compound; space group; case; experimental value; theory; remark; result
zinc selenide ZnSe; P63mc, no. 186; on the lattice of ZnS; unstrained ZnSe (F-43m): shear modulus 28.5 GPa (polycrystal), Young's modulus 71 GPa (polycrystal); Stillinger-Weber (force field); -; "GH 75.44 GPa; E_Hill 204.8 GPa; C11 348.6 GPa; C12 197.1 GPa; C13 174.8 GPa; C33 368.0 GPa"
cobalt blue (CoAl2O4); -; -; highest zone-centre phonon 751 cm⁻¹ (powder, Raman); PET-OMat-S (machine-learned potential); without LO-TO splitting; top zone-centre optical mode 744 cm^-1
HfZrS3O; Amm2, no. 38; -; -; r²SCAN; -; near-Fermi-level density of states (DOS, window half-width ≈ 0.4 eV) 0.045 states/eV per atom
intermetallic MgLi2; Fd-3m, no. 227; -; -; r²SCAN; without LO-TO splitting; top zone-centre optical mode 502 cm^-1
Sr2HfTaO6; P4/mmm; -; -; GGA-PBE; -; near-Fermi-level density of states (DOS, window half-width ≈ 0.2 eV) 0.210 states/eV per atom
barium strontium zirconium oxide BaSrZr2O6; P4/mmm, no. 123; -; -; PET-OMat-S (machine-learned potential); -; compression modulus 149 GPa
barium zirconium titanium oxide Ba2ZrTiO6; P4/mmm, no. 123; +1% uniaxial strain along [001]; -; r²SCAN; -; "energy relative to the unstrained structure 0.975 meV atom⁻¹; σ (uniaxial, tension positive) 2.583 GPa"
vanadium molybdenum oxide VMoO5; P4/n, no. 85; -; ordered moment 0.41 μB (for V, 2 K, neutron powder diffraction); r²SCAN; -; maximum local spin moment 0.967 μB
intermetallic WRuIrCo; Pmmm, no. 47; +1.5% uniaxial strain along [100]; -; GGA-PBEsol; without LO-TO splitting; top zone-centre optical mode 220 cm^-1
intermetallic LuMg3; Pm-3m, no. 221; -; -; PET-OMAD-S (machine-learned potential); -; V/N 24 A^3/atom
strontium nickel oxide Sr2Ni2O5; Pbam, no. 55; -; -; PBE+U; -; "lattice parameter a 5.538 angstrom; lattice parameter b 10.83 angstrom; lattice parameter c 3.860 angstrom"
SiC; P-6m2; -; -; r²SCAN; -; "near-Fermi-level density of states (DOS, window half-width ≈ 0.2 eV) 0.261 states/eV per atom; average electron speed at the Fermi level 11.43 10⁵ m/s"
alpha-Sr3P2O8; R-3m; -; -; GGA-PBEsol; -; Debye temperature from elastic wave velocities 457.7 K
Fe3NiN; Pm-3m; -; -; revPBE; -; "near-Fermi-level density of states (DOS, window half-width ≈ 0.2 eV) 0.897 states/eV per atom; spin polarisation of the electronic states near the Fermi level -70.26 %; maximum local spin moment 2.498 μB"
cesium silver indium iodide Cs2AgInI6; P4/mmm, no. 123; -; -; PW91; doubtful: it includes the strain energy of another functional's geometry; E_f -1.1 eV per atom
intermetallic Au2CuSn3; P-3m1, no. 164; +1% uniaxial strain along [1-100]; -; r²SCAN; -; near-Fermi-level density of states (DOS, window half-width ≈ 0.4 eV) 0.325 states/eV per atom